| crystal | space group | lab value | functional | result |
|---|---|---|---|---|
| Yb2CdS4 thiospinel | - | a = 11.055 Å (experimental value from ICSD) | PBE0 | lattice constant a 11.119 Å |
| trigonal CaZn2P2 | P-3m1, #164 | a = 4.038, c = 6.836 Å (diffraction) | GGA-PBEsol | lattice constant a 3.983 Å; lattice constant c 6.729 Å |